Computed values

WC predicts that L12 Pt3Pb (Pm-3m) has an enthalpy of formation of -0.05 eV per atom.

DFT-PBEsol predicts that AcZn₂PAsN₃ (Cm) has an enthalpy of formation of -0.61 eV per atom.

vdW-DF2 predicts that MgCuAl (Imma) has an enthalpy of formation of -0.20 eV per atom.

PET-OMAD-S (machine-learned potential) gives Hf₃TaN (Pm3̄m) an enthalpy of formation of -0.78 eV per atom.

PET-MAD-S 1.6 (machine-learned potential) predicts that Mg₂YPd₃ (P4/mmm) has an enthalpy of formation of -0.76 eV per atom.

DFT-HSE06 gives Ba2PtI (P21/m) an enthalpy of formation of -1.26 eV per atom.

DFT-HSE06 predicts that SnPo (F4̄3m) has an enthalpy of formation of 0.10 eV per atom.

rVV10 gives Mo₄TeSSe₆ (Cm) an enthalpy of formation of -0.58 eV per atom.

r2SCAN+SOC predicts that LaWF6 (Fm-3m) has an enthalpy of formation of -3.05 eV per atom.

SevenNet-0 (machine-learned potential) gives Hf₈Ga₂SiGe (P422) an enthalpy of formation of -0.55 eV per atom.

TPSS predicts that LuScGe₂ (Amm2) has an enthalpy of formation of -0.92 eV per atom.

MACE-MPA-0 (machine-learned potential) gives Sr2Pd (Fm-3m) an enthalpy of formation of -0.43 eV per atom.

MACE-MPA-0 (machine-learned potential) predicts that MgIn₄GaO₈ (R3m) has an enthalpy of formation of -1.85 eV per atom.

DFT-HSE06 gives Ti2InAl3 (Cmmm) (remark: doubtful: it includes the strain energy of another functional's geometry) an enthalpy of formation of -0.35 eV per atom.

DFT-r2SCAN gives MgZnHg₂SeTe₃ (Pmm2) an enthalpy of formation of -0.51 eV per atom.

PET-OMat-S (machine-learned potential) predicts that BaAu₄Sb (F4̄3m) has an enthalpy of formation of -0.36 eV per atom.

PET-OMAD-S (machine-learned potential) gives CaTlSbBr₃Cl₃ (P1) an enthalpy of formation of -1.35 eV per atom.

PET-OMat-S (machine-learned potential) predicts that BeCd₃Te₃S (Cm) has an enthalpy of formation of -0.48 eV per atom.

Experiment gives NbS2 (phase not stated) a formation enthalpy of -356 kJ/mol (298.15 K). r2SCAN+D3(BJ) gives niobium disulfide (P6₃/mmc) an enthalpy of formation of -1.28 eV per atom.

Measurements on Mg2Si (Fm-3m) find a formation enthalpy of -67 kJ/mol. DFT-r2SCAN predicts that Mg2Si (P4/nmm) has an enthalpy of formation of -0.08 eV per atom.

DFT (LDA) predicts that double perovskite Ba₂LuSbO₆ has an enthalpy of formation of -3.05 eV per atom.

WC predicts that Cu₂TlGaS₄ (I4̄) has an enthalpy of formation of -0.42 eV per atom.

DFT-HSE06 predicts that TiPtAl (P6₃/mmc) has an enthalpy of formation of -1.03 eV per atom.

BEEF-vdW gives NaZnSO₄F (C2/c) an enthalpy of formation of -1.82 eV per atom.

r2SCAN+SOC gives TiAu₄Al (Cmmm) an enthalpy of formation of -0.46 eV per atom.

vdW-DF-cx predicts that In₂Al₅As₆Sb (R3m) (remark: doubtful: it includes the strain energy of another functional's geometry) has an enthalpy of formation of -0.29 eV per atom.

DFT-PBEsol predicts that Ti2Pt2GeSi (R3m) has an enthalpy of formation of -0.94 eV per atom.

DFT-PBEsol gives Sb₅AlN₃P₃ (P3m1) (remark: doubtful: it relaxed to a cell whose proportions differ from the given one's by over 8%) an enthalpy of formation of 0.27 eV per atom.

DFT-HSE06 predicts that AgCdAlTe3 (Cm) has an enthalpy of formation of -0.51 eV per atom.

DFT-PBEsol gives GaAl₄As₄Bi (I4̄m2) an enthalpy of formation of -0.27 eV per atom.

r2SCAN+SOC predicts that Y₂Pt₃Si (R3̄m) has an enthalpy of formation of -1.19 eV per atom.

DFT-HSE06 predicts that SnTaSbO₆ (C2) has an enthalpy of formation of -1.94 eV per atom.